First-principles data

Formula  Symmetry  Case  Theory  Remark  Result  lab value
CoPd  R-3m, rhombohedral  (10-10) facet, 5.3 Å film  PBE  -  density of states within about 0.2 eV of the Fermi level 1.130 states/eV per atom; spin polarisation near the Fermi level -72.81 %; largest spin moment on one atom 2.031 μB  -
rhombohedral LaAlO3  R-3c  (11-20) surface, 5.4 Å film  PET-MAD-S 1.6 (machine-learned potential)  -  surface energy 1.45 J/m2  -
O6ScY3  R3, rhombohedral  -  r²SCAN0  -  calculated widest gap near the Fermi level 7.330 eV; calculated gap between filled and empty levels 7.330 eV  -
CsGaS2-mC16  -  (001) facet, 8.3 Å film  HSE06  -  ionization energy 5.94 eV  -
2H-tin(IV) sulfide  P-3m1, trigonal  isolated sheet, 1 layer  LDA  -  electron affinity 5.58 eV  SnS2 (P-3m1): electron affinity = 4.2 eV
Cu3Au-type HfIr3  -  (111) facet, 4.5 Å film  PBEsol  -  surface energy 2.68 J/m2  -
AlGaN2  Pmn21, orthorhombic  -  PBE  -  calculated widest gap near the Fermi level 3.033 eV; calculated gap between filled and empty levels 3.033 eV  -
GeSiZr2  Pmn21, orthorhombic  (100) facet, 11.5 Å film  PBE  -  density of states within about 0.2 eV of the Fermi level 0.447 states/eV per atom  -
Pb5SSe2Te2  R3m, rhombohedral  (11-20) facet, 8.8 Å film  PBEsol  -  surface energy 0.34 J/m2  -
rocksalt manganese monoxide  -  (110) facet, 7.9 Å film  PET-OMat-S (machine-learned potential)  not the ground state  surface energy 1.39 J/m2  -
germanium phosphide  C2/m, monoclinic  isolated sheet, 1 layer  PBE+D3(BJ)  doubtful: the result may owe much to the strain of another method's geometry  mean electron mass 0.25 m_e  -
AuCu2Sn  Cmcm, orthorhombic  -  PET-OMAD-S (machine-learned potential)  -  volume 15.5 Å³/atom  -
Mo4W  Fmmm, orthorhombic  (010) facet, 8.8 Å film  PET-OMAD-S (machine-learned potential)  -  surface energy 3.08 J/m2  -
C2CrMo3N2  P-6m2, hexagonal  (11-20) facet, 4.2 Å film  PBEsol  doubtful  density of states within about 0.2 eV of the Fermi level 0.682 states/eV per atom  -
GeSnTe2  Cm, monoclinic  (010) facet, 4.3 Å film  PET-OMat-S (machine-learned potential)  -  surface energy 0.16 J/m2  -
NaSn2  Fmmm  (100) surface, 9.3 Å film  PBE  -  work function 3.40 eV  -
MgSe3Zn2  P3m1, trigonal  (11-20) facet, 6.1 Å film  r2SCAN  -  electron affinity 3.32 eV  -
Ge2SSe  Pmn21, orthorhombic  -  HSE06@PBE  -  calculated widest gap near the Fermi level 1.324 eV; calculated gap between filled and empty levels 1.324 eV  Ge2SSe (alloy, Pnma): band gap = 1.38 eV (polarised absorption and photoreflectance)
Al2Ge2O7  C2/c, monoclinic  (001) facet, 13.7 Å film  PBE  -  ionization energy 7.88 eV  -
B2C14CsRb  Imm2, orthorhombic  -  PBEsol  -  energy of formation -0.12 eV/atom  -
S8W3Zr  P-6m2, hexagonal  bismuth dopant on a sulfur site (site 1 of 4), 1 in 24  PBE+D3(BJ)  -  lattice constant a 3.248 Å; lattice constant c 24.62 Å; mean distance from the doped site to its 3 nearest neighbours 2.885 Å; change in volume per atom 2.405 %  -
MoSeTe  -  isolated sheet  LDA (VWN)  -  mean electron mass 0.60 m_e  -
O1-cobalt dioxide  -  isolated sheet, 2 layers  PBE+D3(BJ)  -  net moment 0.33 μB/atom  -
scandium aluminate  R3c, rhombohedral  lead dopant on an aluminum site, 12.5% Pb  PBE  -  lattice constant a 5.192 Å; lattice constant c 13.77 Å; mean distance from the doped site to its 6 nearest neighbours 2.299 Å; change in volume per atom 6.658 %  -